A (101)-oriented surface of L10 RhV (10.8 Å thick film) was studied in r²SCAN+rVV10, where its calculated band gap equals 0.00 eV.
Al₃Ga₂Ti in P4̄m2 was studied in hybrid DFT (HSE06), where its calculated band gap equals 0.00 eV.
A (100)-oriented surface of Y₃GeC in Cmcm (3.7 Å thick film) was studied in r²SCAN+SOC, where its calculated band gap equals 0.00 eV.
Sc₅YC₂ in C2/m was studied in HSEsol, where its calculated band gap equals 0.00 eV.
Sn₂Si₃GeSe₁₂ in P1 was studied in hybrid DFT (HSE06), where its calculated band gap equals 2.19 eV.
A two-dimensional (2D) nanosheet of HfTe in P4/nmm (2 monolayers) was studied in DFT (r2SCAN), where its calculated band gap equals 0.00 eV.
The (10-11) surface of hcp Ag in P63/mmc (10.9 Å film) was studied in hybrid DFT (HSE06), where its calculated band gap equals 0.00 eV. In the lab, bulk Ag (Fm-3m) shows a band gap of 0 eV (a metal, no gap).
Within rev-vdW-DF2, SbAs3Se6 in Pmc21 is found to have a calculated band gap of 0.42 eV.
Within DFT (r2SCAN), Sc₂SbAsO₆ in Pm is found to have a calculated band gap of 4.16 eV.
A (110)-oriented surface of NiFr₂Cl₆ in Fm3̄m (7.3 Å thick film) was studied in DFT (r2SCAN), where its calculated band gap equals 1.13 eV.
A (100)-oriented surface of MgSrSi in Pnma (15.5 Å thick film) was studied in DFT-LDA, where its calculated band gap equals 0.00 eV.
Within hybrid DFT (HSE06), a (100)-oriented surface of Ni₂ScB₂C in I4/mmm (10.0 Å thick film) is found to have a calculated band gap of 0.00 eV. In the lab, bulk Ni2ScB2C (I4/mmm) shows a band gap of 0 eV (a metal, no gap).
A (101̄0)-oriented surface of ordered Si₀.₅Sn₀.₅ in P3̄m1 (7.3 Å thick hydrogen-passivated film) was studied in hybrid DFT (HSE06), where its calculated band gap equals 1.59 eV.
A (001)-oriented surface of Al₂NiTb in Cmcm (3.4 Å thick film) was studied in hybrid DFT (HSE06), where its calculated band gap equals 0.00 eV.
RuRb₂Cl₅Br in I4mm was studied in WC, where its calculated band gap equals 0.00 eV.
A (110) slab of AlCuPt (ca. 8 Å thick, outermost copper exchanged for cobalt) was studied in PBEsol+DMFT, where its calculated band gap equals 0.00 eV.
AgCr₂S₄ in C2/m was studied in HSE12, where its calculated band gap equals 0.00 eV.
Within hybrid DFT (HSE06), a (110)-oriented surface of GaCoMn in I4mm (10.4 Å thick film) is found to have a calculated band gap of 0.00 eV.
Within HISS, a (110) slab of ordered Zr₀.₅Ti₀.₅Pd (roughly 13 angstroms thick, using the ordered phase's crystallographic axes, outermost palladium atoms replaced by nickel) is found to have a calculated band gap of 0.00 eV.
A (100)-oriented surface of Zn₂Pt₂La in I4/mmm (8.0 Å thick film) was studied in HISS, where its calculated band gap equals 0.00 eV.
Within DFT (r2SCAN), a (100)-oriented surface of CuKO₂ in Cmcm (6.7 Å thick film) is found to have a calculated band gap of 0.34 eV.
La₃NOS₂ in C2/m was studied in vdW-DF, where its calculated band gap equals 2.08 eV.
Within hybrid DFT (HSE06), a (112̄0)-oriented surface of MgBaAsH in P3m1 (4.5 Å thick film) is found to have a calculated band gap of 1.98 eV.
HfPd6In in P4/mmm was studied in HSE12, where its calculated band gap equals 0.00 eV.